AgTlSe2 (No. 141) by DFT (PBEsol) -> D_calc 8.629 g/cc, average nearest-neighbor distance 2.724 angstrom, a 5.650 angstrom, lattice parameter c 11.34 angstrom, shortest interatomic distance involving Ag 2.689 angstrom
spiroffite-type Co2Te3O8 by DFT (PBEsol) -> D_calc 5.792 g/cc, average nearest-neighbor distance 1.948 angstrom, a 12.54 angstrom, unit cell dimension b 5.122 angstrom, lattice parameter c 11.35 angstrom, β (conventional cell) 98.63 deg; vs expt.: a = 12.69, b = 5.211, c = 11.632 Å (single crystal, single-crystal X-ray diffraction, on the paper's own axes)
Zn2GeP2Br2 (C2) by DFT (PBE) -> D_calc 3.925 g/cc, average nearest-neighbor distance 2.376 angstrom, a 7.762 angstrom, unit cell dimension b 11.45 angstrom, lattice parameter c 5.502 angstrom, β (conventional cell) 132.6 deg
BaPbZr2O6 (Cmcm) by r2SCAN meta-GGA -> D_calc 7.097 g/cc, average nearest-neighbor distance 2.217 angstrom, a 8.346 angstrom, unit cell dimension b 8.332 angstrom, lattice parameter c 8.386 angstrom, mean distance d_avg of the 4 nearest atoms from the Pb site 2.669 angstrom
spinel CdIn2O4 (Fd-3m), +1.5% biaxial strain in the (110) plane by DFT (PBE) -> D_calc 6.588 g/cc, average nearest-neighbor distance 2.219 angstrom, shortest In–neighbor distance in the first coordination shell 2.212 angstrom, first-shell In bond distance (max.) 2.231 angstrom; vs expt.: unstrained CdIn2O4 (spinel, Fd-3m): density = 6.92 g/cm³ (powder)
BaAl2PbO6 (No. 123) by r2SCAN meta-GGA -> D_calc 7.360 g/cc, average nearest-neighbor distance 2.045 angstrom, a 3.857 angstrom, lattice parameter c 7.500 angstrom, mean distance d_avg of the 12 nearest atoms from the Pb site 2.634 angstrom
PtIrSi (No. 216) by DFT (PBEsol) -> D_calc 15.46 g/cc, average nearest-neighbor distance 2.438 angstrom, a 5.630 angstrom, mean distance d_avg of the 4 nearest atoms from the Ir site 2.438 angstrom
In2GeSiO7 (Pm) by DFT (PBE) -> D_calc 5.210 g/cc, average nearest-neighbor distance 1.770 angstrom, a 5.105 angstrom, unit cell dimension b 7.779 angstrom